Al5GaNP2As3 [Cm, No. 8], point defect Sb_P (site 2 of 2), 1/6 substitution / r²SCAN / lattice parameter a 14.22 angstrom / b 3.873 angstrom / cell parameter along the c axis 9.163 angstrom / average bond length at the dopant site (4 nearest neighbors) 2.549 angstrom / change in average atomic volume 2.269 %
CoPt3Ni2 [P4/mmm, No. 123], (110) surface, 7.5 Å thick film / EAM (force field) / surface energy per unit area 2.5 J m-2
Pb2SnSe3 [P-3m1], (11-20) surface, 8.6 Å film / revTPSS / valence band maximum below the vacuum level 4.4 eV
Hf3SnGe2Si2O16 [C2, No. 5] / PBEsol / volume 10 Å3/atom
rock-salt cesium bromide, (001) surface, 3.6 Å thick film / HSE06 / electron affinity (EA) 1.2 eV
Mg2SSe [P3m1, No. 156] / HSE06 / calculated Eg 3.7 eV
Ni2SbPS6 [P31m, No. 157] / optB88-vdW (remark: doubtful: the moment doesn't fit the electron count, so bands are partly filled on this k-mesh) / maximum local spin moment 0.499 μ_B
Rb2PdC2 [P-3m1, No. 164] / PET-MAD-S 1.6+D3(BJ) (machine-learned potential) / volume 26 Å3/atom; vs measured: volume 26.30 Å³/atom (diffraction)